First-principles data

r2SCAN meta-GGA run on P4RuSi4 (C2) finished: volume = 17 Å³ per atom
HSE06 hybrid DFT run on BaCO3 (P4bm) finished: volume = 14 Å³ per atom [expt.: BaCO3 (Pnma): volume = 15.23 Å³/atom (298 K, diffraction)]
r2SCAN+rVV10 run on LiPZn (P63mc) finished: volume = 15 Å³ per atom [expt.: LiPZn (F-43m): volume = 16.08 Å³/atom (diffraction)]
r2SCAN meta-GGA run on B2CLaTa2 (I4/mmm) finished: volume = 15 Å³ per atom
r2SCAN+rVV10 run on S6Ta3V (P6322) finished: volume = 17 Å³ per atom
r2SCAN+rVV10 run on LuCrSe3 (Pnma) finished: volume = 21 Å³ per atom
HSEsol run on KAgTe (P63/mmc) finished: volume = 31 Å³ per atom
r2SCAN meta-GGA run on CoSbV6 (Pm-3) finished: volume = 14 Å³ per atom
r2SCAN+U run on AlCoCr2O6 (R3) finished: volume = 9 Å³ per atom
DFT (PBE) run on Ho5Tl3 (I4/mcm) finished: volume = 28 Å³ per atom
rev-vdW-DF2 run on Lu4O4SeTe (Cmmm) finished: volume = 17 Å³ per atom
r2SCAN meta-GGA run on Y3CI3 (C2/m) finished: volume = 31 Å³ per atom
r2SCAN+U run on CoO2Rb (I-42d) finished: volume = 17 Å³ per atom
r2SCAN meta-GGA run on GdH4Y2 (R-3m) finished: volume = 15 Å³ per atom
r2SCAN meta-GGA run on CuGaS2 (P-42c) finished: volume = 19 Å³ per atom [expt.: CuGaS2 (I-42d): volume = 18.72 Å³/atom (diffraction)]
r2SCAN+rVV10 run on H2O3Ti (Cm) finished: volume = 10 Å³ per atom
r2SCAN meta-GGA run on Al2O6Ra3 (P-1) finished: volume = 19 Å³ per atom
r2SCAN+rVV10 run on O7PbS2 (P-1) finished: volume = 14 Å³ per atom
DFT (PBE) run on CLi2N2 (I4/mmm) finished: volume = 12 Å³ per atom [expt.: volume = 11.78 Å³/atom (diffraction)]
PBE0 run on LuO8Ta2Y (C2) finished: volume = 12 Å³ per atom
r2SCAN meta-GGA run on Ac2O13Si2Ti3 (Cm) finished: volume = 13 Å³ per atom
r2SCAN+rVV10 run on CaH6Li2Sr (Fm-3m) finished: volume = 10 Å³ per atom
r2SCAN meta-GGA run on Al5Gd3Pt (P-62m) finished: volume = 21 Å³ per atom
HSE06+D3 run on Bi2Se3 (P-3m1) finished: volume = 28 Å³ per atom [expt.: Bi2Se3 (R-3m): volume = 28.38 Å³/atom (diffraction)]